DFT results

According to r2SCAN+U, AmBaCrO6Sr (C2/c, monoclinic) has a volume of 13.7 Å³/atom. At the r2SCAN+U level, KMnO8W2 (C2/m, monoclinic) shows a volume of 16.6 Å³/atom. According to r2SCAN, AgAu4Cu5 (P4/mmm, tetragonal) has a volume of 14.5 Å³/atom. According to r2SCAN, AlMg2Pd8 (C2/m, monoclinic) has a volume of 15.0 Å³/atom. At the r2SCAN+rVV10 level, KNaPdTe2 (Cmc2_1, orthorhombic) shows a volume of 29.6 Å³/atom. According to r2SCAN, BiMg4Sn (C2/c, monoclinic) has a volume of 25.9 Å³/atom. According to r2SCAN, RhSc2Zr (Imm2, orthorhombic) has a volume of 20.4 Å³/atom. According to r2SCAN, GaOSbSc4 (Cmcm, orthorhombic) has a volume of 19.3 Å³/atom. At the r2SCAN level, Ni2PdRh6 (C2/m, monoclinic) shows a volume of 13.3 Å³/atom. According to r2SCAN, Hf3Pt2Si3 (Cmcm, orthorhombic) has a volume of 16.4 Å³/atom. According to r2SCAN, Mo4V4W5 (C2/m, monoclinic) has a volume of 15.0 Å³/atom. According to r2SCAN+rVV10, C7H10O5 (P2_1, monoclinic) has a volume of 8.0 Å³/atom. Measurements on C7H10O5 (P21) find a volume of 9.03 Å³/atom (100 K, diffraction). According to r2SCAN+rVV10, C22H22O4 (P-1) has a volume of 8.7 Å³/atom. Experiment gives it a volume of 9.62 Å³/atom (296 K, diffraction). According to r2SCAN, AgCuPd6 (P4/mmm, tetragonal) has a volume of 14.8 Å³/atom. According to r2SCAN+rVV10, K6MnS4 (P63mc) has a volume of 28.8 Å³/atom. In the lab, K6MnS4 (P63mc) shows a volume of 29.33 Å³/atom (diffraction). According to r2SCAN, MnNiPtAl (F-43m) has a volume of 13.4 Å³/atom. According to r2SCAN, Nb14SbW (Cmmm, orthorhombic) has a volume of 18.0 Å³/atom. According to r2SCAN, Cu2AgAu (Cm) has a volume of 14.4 Å³/atom. According to r2SCAN, Ag2In8Ga3 (Cmmm) has a volume of 24.0 Å³/atom. According to r2SCAN, GaIrPdTi (I-4m2, tetragonal) has a volume of 14.5 Å³/atom. According to r2SCAN+U+rVV10, Cl8MnPbSr2 (P2/m, monoclinic) has a volume of 29.1 Å³/atom. According to r2SCAN, Cu2NNb3 (P4_132, cubic) has a volume of 13.6 Å³/atom. At the r2SCAN level, CrMn4S8 (R-3m, rhombohedral) shows a volume of 18.4 Å³/atom. According to r2SCAN, CCo6NZn2 (P4/mmm, tetragonal) has a volume of 10.3 Å³/atom. At the r2SCAN level, PtZn2In (P63/mmc) shows a volume of 17.4 Å³/atom. According to r2SCAN, BBaRh4 (P6/mmm, hexagonal) has a volume of 16.3 Å³/atom. According to r2SCAN, BaCa2LaAg4 (R-3m) has a volume of 28.2 Å³/atom. According to r2SCAN+rVV10, AgMn2Te4 (Fd-3m) has a volume of 27.3 Å³/atom. At the r2SCAN level, Ge2IrNi9 (P4/mmm, tetragonal) shows a volume of 11.3 Å³/atom. At the r2SCAN level, Ca3InZn2 (Cmmm, orthorhombic) shows a volume of 25.8 Å³/atom. According to r2SCAN, GaRu5Zr4 (P4/mmm, tetragonal) has a volume of 16.6 Å³/atom. At the r2SCAN level, Ca2YRuO6 (Pc) shows a volume of 12.6 Å³/atom.